| formula | symmetry | case | theory | cell volume per atom [Å3/atom] | experiment |
|---|---|---|---|---|---|
| W2NbIr | Ama2 | - | PBEsol | 16 | - |
| Cs2Rb2TlBr5 | C2 | - | LDA | 39 | - |
| rutile (TiO2) | - | - | PBEsol | 10 | volume 10.38 Å³/atom (diffraction) |
| Mg2ZnCdSe4 | Cm | (010) in-plane biaxial strain of +2% | SOGGA | 26 | - |